First-principles data

formula, symmetry, case, theory, remark, magnetization M [μB/atom], observed
cubic SrRuO3, Pm-3m, -, r2SCAN, not the ground state, 0.45, "SrRuO3 (orthorhombic distorted perovskite (GdFeO3 type), Pnma): saturation moment per atom 0.28 μB (high-field magnetization)"
NaLiNi2O3, P212121, -, PBE+U, -, 0.00, -
Sr3NbRu2O9, Cmmm, -1% biaxial strain in the (001) plane, revPBE, -, 0.20, -
hexagonal PdNi, "P-6m2, no. 187", -, PBEsol, -, 0.52, -
RbKRhF6, F-43m, -0.75% uniaxial strain along [001], PBE, -, 0.11, -
trigonal RhCoRu, "P3m1, no. 156", -, PW91, -, 0.45, -
CrNiSe2, P-3m1, +0.8% uniaxial strain along [1-100], WC, -, 0.56, -
hexagonal ReTaW2S8, "P-6m2, no. 187", uniaxial strain ∥ [11-20]: +2%, PBE+D3(BJ), -, 0.05, -
orthorhombic Co5Fe3, "Pmm2, no. 25", -, r2SCAN, -, 2.01, -
tetragonal Cr2BaAs2, "I4/mmm, no. 139", -, PBE, -, 0.00, -
rhombohedral Fe3Mn3O8, "R-3m, no. 166", -, PBE, not the ground state, 1.80, -
Mn3Si, I4/mmm, on the lattice of Mn3Ga, PBEsol, -, 0.23, -
Mn6IrPtN2, P4/mmm, -, PBE, doubtful, 1.32, -
tetragonal distrontium rhodate, "I4/mmm, no. 139", P = 9 GPa, r2SCAN, -, 0.16, -
tetragonal PdPtCo2, "P4mm, no. 99", "-3.6% biaxial strain parallel to (110), zero out-of-plane strain", PBE, -, 1.09, -
tetragonal Ni2PtPd2Fe5, "P4mm, no. 99", -, PBEsol, -, 1.63, -
cubic MnPdSb, "F-43m, no. 216", in the NiMnSb lattice, LDA, -, 1.31, "unstrained MnPdSb (C1b, F-43m): saturation moment per atom 1.32 μB"
EuBaHfTiO6, F-43m, on the lattice of EuSrHfTiO6, PBE, -, 0.70, -
orthorhombic CoPt8Fe7, "Cmmm, no. 65", -, PBEsol, -, 1.54, -
triclinic V5K2O10, "P1, no. 1", -, PBE+U, -, 0.06, -
rhombohedral nickelous bromide, "R-3m, no. 166", biaxially strained by +0.8% in the (0001) plane, vdW-DF-C09, -, 0.67, -
orthorhombic Cu3Eu2As4, "Ibam, no. 72", -, PBE+U, -, 1.55, -
triclinic CoPt2CrO4, "P-1, no. 2", -, LDA, -, 0.00, -
monoclinic Ni2SrS3O9, "P21, no. 4", -, PBE+U, -, 0.00, -